BLYP gives portlandite (CaH2O2) a maximum phonon frequency at Γ with the non-analytical term correction of 3700 1/cm.
r²SCANh gives rock-salt EuTe (space group Fm-3m) a calculated VBM–CBM gap of 1.0 eV. Experiment gives it a band gap of 2.06 eV (1.7 K, 4f-5d, optical spectroscopy).
HSE06 hybrid DFT predicts that rock-salt EuSe has an elastic modulus C33 of 105 GPa, an elastic modulus C44 of 23.0 GPa and an elastic modulus C66 of 23.0 GPa. Experimentally, it has a C44 of 22.8 GPa (cubic, 77 K).
HSE06+D3 gives stannite-type Cu2Se4SnZn a cell volume per atom of 22 Å³/atom. In the lab, it shows a volume of 22.93 Å³/atom (diffraction).
rVV10 predicts that B20 PtAl (space group P213) has an a-axis lattice constant of 4.954 Å. Experiment gives it a = 4.864 Å (FeSi type (B20)).
vdW-DF2 predicts that inverse Heusler Fe2CoSi (space group F-43m) has a magnetic moment per atom of 1.2 μB/atom. In the lab, it shows a saturation moment per atom of 1.3 μB (polycrystal, 1.8 K, SQUID magnetometry).
DFT-LDA predicts that green phase BaCuO5Yb2 has a formation energy from the elements of -2.7 eV atom⁻¹.
AM05 predicts that B20 MnSi (space group P213) has a magnetic moment per atom of 0.4 μB/atom. As measured, MnSi (P213) has a saturation moment per atom of 0.2 μB (magnetization measurement).